DFT results

alpha-quartz SiO<sub>2</sub> [#154], -1% biaxial strain in the (0001) plane
functional: Tersoff (force field)
mean atomic volume: 14 Å³ per atom
experiment: unstrained SiO2 (P3121): volume = 12.56 Å³/atom (diffraction)

Pb<sub>3</sub>ZrHf<sub>2</sub>O<sub>9</sub> [#6]
functional: MACE-MPA-0 (machine-learned potential)
mean atomic volume: 15 Å³ per atom